First-principles data

DFT-HSE06 run on Cd2SiO4 (cadmium orthosilicate) in Imma finished: calculated Eg (direct) = 3.01 eV
DFT-HSE06 run on Ag4HgGe2S7 in Cc finished: calculated Eg (direct) = 1.65 eV, calculated band gap including spin-orbit coupling = 1.63 eV, calculated density = 5.15 g cm⁻³, energy relative to the most stable decomposition products = 2 meV/atom [measured: density = 5.321 g/cm³ (monoclinic, X-ray density)]
DFT-HSE06 run on InAgTeSe in I2_12_12_1 finished: calculated Eg (direct) = 0.95 eV, calculated band gap including spin-orbit coupling = 0.77 eV
DFT-HSE06 run on BaMgO2 in P3121 finished: calculated Eg (direct) = 4.82 eV, calculated band gap including spin-orbit coupling = 4.70 eV
DFT-HSE06 run on BiSr3N in Pm-3m finished: calculated Eg (direct) = 0.94 eV, calculated band gap including spin-orbit coupling = 0.59 eV, calculated density = 5.67 g cm⁻³, energy relative to the most stable decomposition products = -150 meV/atom [measured: band gap = 0.89 eV (powder, diffuse reflectance)]
DFT-HSE06 run on Y4Zr3O12 in P-1 finished: calculated Eg (direct) = 5.96 eV
DFT-HSE06 run on Bi3CsSe5 in Pnma finished: calculated Eg (direct) = 1.63 eV
DFT-HSE06 run on ZnCdTe2 in P-4m2 finished: calculated Eg (direct) = 1.82 eV, calculated band gap including spin-orbit coupling = 1.52 eV
DFT-HSE06 run on FeCa2N2 in C2/m finished: calculated Eg (direct) = 1.66 eV
DFT-HSE06 run on ScGe3Te6 in P-1 finished: calculated Eg (direct) = 0.90 eV
r2SCAN+U run on Fe3Si2O8 in P2_1/c finished: calculated Eg (direct) = 1.40 eV
r2SCANh run on Mg3Hg2Se5 in C2 finished: calculated Eg (direct) = 2.05 eV, calculated band gap including spin-orbit coupling = 1.95 eV, calculated density = 5.28 g cm⁻³, energy relative to the most stable decomposition products = 11 meV/atom
DFT-HSE06 run on GaS (gallium(II) sulfide) in R-3m finished: calculated Eg (direct) = 2.58 eV [measured: GaS (3-layer polytype, R-3m): band gap = 2.55 eV (film, room-temperature photoluminescence)]
DFT-HSE06 run on aluminate sodalite Al6Ca4O12S finished: calculated Eg (direct) = 4.95 eV
DFT-HSE06 run on NbScSr2O6 in P2_1/c finished: calculated Eg (direct) = 4.62 eV
HSE06+D3 run on TaTlSe3 in Pnma finished: calculated Eg (direct) = 0.42 eV, calculated density = 8.50 g cm⁻³, energy relative to the most stable decomposition products = 9 meV/atom
DFT-HSE06 run on GaAuSe2 in Cc finished: calculated Eg (direct) = 2.01 eV
DFT-HSE06 run on GaCuSeS in I2_12_12_1 finished: calculated Eg (direct) = 1.74 eV, calculated band gap including spin-orbit coupling = 1.72 eV [measured: GaCuSeS (I-42d): optical gap = 1.92 eV (temperature not clearly stated, probably 77 K, absorption), optical gap = 1.92 eV (absorption)]
HSEsol run on alpha-bismuth(III) oxide in P2_1/c finished: calculated Eg (direct) = 3.55 eV, calculated band gap including spin-orbit coupling = 3.07 eV, calculated density = 9.56 g cm⁻³, energy relative to the most stable decomposition products = -47 meV/atom [measured: band gap = 2.8 eV (approximate), density = 9 g/cm³ (bismite); Bi2O3 (β, tetragonal, P-421c): band gap = 2.58 eV]
DFT-HSE06 run on Au2GeO3 in Cmc2_1 finished: calculated Eg (direct) = 0.61 eV, calculated band gap including spin-orbit coupling = 0.57 eV
r2SCAN+rVV10 run on MgHgS2 in P-4m2 finished: calculated Eg (direct) = 1.51 eV
PBE0 run on RbSeO2F in Pnma finished: calculated Eg (direct) = 5.99 eV, calculated density = 3.49 g cm⁻³, energy relative to the most stable decomposition products = 11 meV/atom
DFT-HSE06 run on Ag6Si2O7 (silver pyrosilicate) in P2/c finished: calculated Eg (direct) = 1.85 eV, calculated density = 6.46 g cm⁻³, energy relative to the most stable decomposition products = 34 meV/atom [measured: density = 6.58 g/cm³ (monoclinic, single crystal)]
DFT-HSE06 run on rock-salt BaTe in Fm-3m finished: calculated Eg (direct) = 2.71 eV